With r2SCAN, we obtain for LiMn2NS (space group P4/mmm) a mean atomic volume of 13.2 Å³/atom.

Calculations on hexagonal Ge2Sb2Te5 (space group P-3m1) with r2SCAN+rVV10 yield a mean atomic volume of 30.8 Å³/atom.

With r2SCAN+rVV10, we obtain for KMn4BiAs2 (space group P4mm) a mean atomic volume of 23.1 Å³/atom.

Calculations on BeCl2 (space group P-3m1) with vdW-DF3-opt2 yield a mean atomic volume of 17.1 Å³/atom. When BeCl2 (Ibam) is measured, the volume is 22.58 Å³/atom (diffraction).

Calculations on LiGaSi2O6 (space group C222) with r2SCAN yield a mean atomic volume of 13.3 Å³/atom. In experiments on LiGaSi2O6 (P21/c), the volume is 10.08 Å³/atom (273 K, diffraction).

Calculations on TlLu3Sc4O12 (space group Pm) with r2SCAN yield a mean atomic volume of 12.0 Å³/atom.

Calculations on Li2Fe2MoO5 (space group P-1) with r2SCAN+U yield a mean atomic volume of 9.7 Å³/atom.

Calculations on NaInS2 (space group I-42d) with r2SCAN yield a mean atomic volume of 26.5 Å³/atom. Experimentally, NaInS2 (R-3m) has a volume of 20.76 Å³/atom (diffraction).